Computed values

We ran PBE on hexagonal hafnium dioxide (P6422) (P = 1 GPa) (remark: doubtful: the cell's symmetry or starting geometry may have kept it from a lower structure) and found that its atomic volume is 24.5 A^3/atom. As measured, HfO2 (P21/c) at ambient pressure has a volume of 11.53 Å³/atom (diffraction).
When hexagonal Ag2In (P63/mmc) is calculated with PBEsol, the atomic volume is 18.7 A^3/atom.
We ran PET-MAD-S 1.6 (machine-learned potential) on hexagonal LaNiLi (P-62m) (uniaxial [0001] strain of -3.6%) and found that its atomic volume is 20.0 A^3/atom.
We ran WC on Ga3AlN2P2 (Cm) and found that its atomic volume is 15.8 A^3/atom.
We ran PBE on Ca3NP (Pm-3m) and found that its atomic volume is 21.1 A^3/atom. Measurements on it find a volume of 21.16 Å³/atom (diffraction).
When orthorhombic bismuth(III) phosphate (Cmcm) is calculated with PET-OMAD-S (machine-learned potential), the atomic volume is 13.3 A^3/atom. When BiPO4 (P21/m) is measured, the volume is 13.44 Å³/atom (diffraction).
We ran r²SCAN on trigonal In3P2As (P3m1) and found that its atomic volume is 26.6 A^3/atom.
We ran PBE on nickel and found that its atomic volume is 10.9 A^3/atom. When Ni (Fm-3m) is measured, the volume is 10.94 Å³/atom (diffraction).
When orthorhombic ordered TiSi0.5Ge0.5 (Pmma) is calculated with LDA, the atomic volume is 16.5 A^3/atom.
We ran PET-OMat-S (machine-learned potential) on orthorhombic ordered Sc0.8In0.2N (Immm) and found that its atomic volume is 11.8 A^3/atom.
When orthorhombic barium tin oxide (Imma) is calculated with PBE, the atomic volume is 14.6 A^3/atom. In experiments on BaSnO3 (Pm-3m), the volume is 13.87 Å³/atom (diffraction).
When orthorhombic ordered AlP0.25As0.75 (Amm2) is calculated with GFN1-xTB (tight binding), the atomic volume is 21.5 A^3/atom.
We ran r²SCAN on rhombohedral AlCdInO4 (R3m) and found that its atomic volume is 12.2 A^3/atom.
We ran LDA on trigonal Ga2NSb (P3m1) and found that its atomic volume is 17.7 A^3/atom.
We ran r²SCAN+D3(BJ) on moschelite (mercury(I) iodide) (P = 1 GPa) and found that its atomic volume is 34.0 A^3/atom. In experiments on HgI (I4/mmm) at ambient pressure, the volume is 35.39 Å³/atom (diffraction).
When cubic titanium (Im-3m) is calculated with GFN1-xTB (tight binding), the atomic volume is 17.7 A^3/atom. When Ti (Im-3m) is measured, the volume is 17.68 Å³/atom (298 K, diffraction).
We ran r²SCAN on WC-type NbN (P-6m2) and found that its atomic volume is 10.9 A^3/atom. Measurements on NbN (P-6m2) find a volume of 10.44 Å³/atom (diffraction).
We ran PET-OMat-S (machine-learned potential) on Ga2TeS (P4/mmm) and found that its atomic volume is 22.6 A^3/atom.
We ran vdW-DF-cx on Mg5Zn2O7 (Immm) and found that its atomic volume is 9.7 A^3/atom.
When Li3Ag (Fm-3m) is calculated with PET-OMat-S (machine-learned potential), the atomic volume is 16.8 A^3/atom.
We ran SevenNet-l3i5 (machine-learned potential) on tetragonal Sr3HfTi2O9 (P4/mmm) and found that its atomic volume is 13.0 A^3/atom.
When layered perovskite strontium pyroniobate (Cmc21) is calculated with PET-OMAD-S (machine-learned potential), the atomic volume is 13.7 A^3/atom. In experiments on Sr2Nb2O7 (Cmc21), the volume is 13.58 Å³/atom (diffraction).
We ran SCAN on cubic Li2MgTl (Fm-3m) and found that its atomic volume is 18.0 A^3/atom. When it is measured, the volume is 19.68 Å³/atom (diffraction).
When cubic indium (Pm-3m) is calculated with PBE, the atomic volume is 29.5 A^3/atom. In the lab, In (I4/mmm) shows a volume of 25.49 Å³/atom (diffraction).
We ran PBEsol on Y2TaNbO8 (C2) (-1.2% uniaxial strain along [100]) and found that its atomic volume is 12.0 A^3/atom.
When MnP-type NiSi (Pnma) (+1% uniaxial strain along [010]) is calculated with PET-MAD-S 1.6 (machine-learned potential), the atomic volume is 11.9 A^3/atom. Experimentally, unstrained NiSi (Pnma) has a volume of 12.09 Å³/atom (diffraction).
When trigonal AlBN2 (P3m1) (P = 8 GPa) is calculated with PBEsol, the atomic volume is 8.0 A^3/atom.
We ran r²SCAN on trigonal ordered Si0.25Ge0.75 (P3m1) (+0.75% equibiaxial strain in (0001)) and found that its atomic volume is 22.3 A^3/atom.
We ran PBE on orthorhombic Ba3Ti2SnO9 (Cmmm) (-2% equibiaxial strain in (001)) and found that its atomic volume is 13.3 A^3/atom.
When Au2P3 (C2/m) (+4.5% uniaxial strain along [001]) is calculated with r²SCAN, the atomic volume is 19.4 A^3/atom. In experiments on unstrained Au2P3 (C2/m), the volume is 18.77 Å³/atom (diffraction).
We ran PBE on 8H-zinc(II) sulfide (+0.8% equibiaxial strain in (0001)) and found that its atomic volume is 20.4 A^3/atom. When unstrained ZnS (8-layer polytype, P63mc) is measured, the volume is 19.71 Å³/atom (diffraction).
We ran PET-OMat-S (machine-learned potential) on orthorhombic VCuO4 (Imma) (uniaxial [001] strain of +2%) and found that its atomic volume is 12.0 A^3/atom.